Calculated properties

rutile germanium oxide, (110) surface, 6.3 Å film
functional: DFT (PBEsol)
EA: 6.34 eV

HfO2 (P42/nmc)
functional: MACE-MPA-0 (machine-learned potential)
volume: 11.3 Å^3/atom
measured: HfO2 (P21/c): volume 11.53 Å³/atom (diffraction)

Ba2CuO3 (Immm)
functional: DFT (PBEsol)
ΔHf: -2.04 eV atom⁻¹

titanium(II) sulfide (TiS) (P63/mmc)
functional: DFT (r2SCAN)
volume: 14.8 Å^3/atom
measured: volume 15.18 Å³/atom (diffraction)

Al4Ga3As7 (Cm), substitutional zinc impurity at the gallium site (site 2 of 3), 1 in 9
functional: DFT (PBEsol)
remark: doubtful: it includes the strain energy of another functional's geometry
energy of substitution: 0.77 eV

AlIn3As4 (P-43m)
functional: DFT (LDA)
remark: doubtful: the gap is so narrow that the bands may be crossed or inverted
calculated energy band gap: 0.04 eV

vanadium(III) oxide chloride (VOCl) (Pmmn), sheet, 1 layer
functional: PBE+U
EA: 4.70 eV

ordered In0.6Ga0.4As0.6Sb0.4 (R3m)
functional: PET-OMat-S+D3(BJ) (machine-learned potential)
remark: without LO-TO splitting
highest-frequency Γ mode without LO–TO splitting: 247 cm-1

CZTSe (Cu2ZnSnSe4) (I-42m)
functional: DFT (LDA)
calculated largest energy gap near the Fermi level: 0.404 eV
calculated energy of the lowest unoccupied state relative to the highest occupied state: 0.000 eV
measured: Cu2ZnSnSe4 (I-4): band gap 1.0 eV (direct)

Li3AlGa2S3Se3 (Cm)
functional: HSE06@PBE
calculated lowest direct bandgap: 1.898 eV

ordered In2S2Te0.5Se0.5 (P1)
functional: rev-vdW-DF2
ΔHf: -0.53 eV atom⁻¹

Ge3As4 (P31c), neutral arsenic vacancy defect (site 3 of 4), 28-atom cell
functional: DFT (PBEsol)
calculated energy of the lowest unoccupied state relative to the highest occupied state: 0.000 eV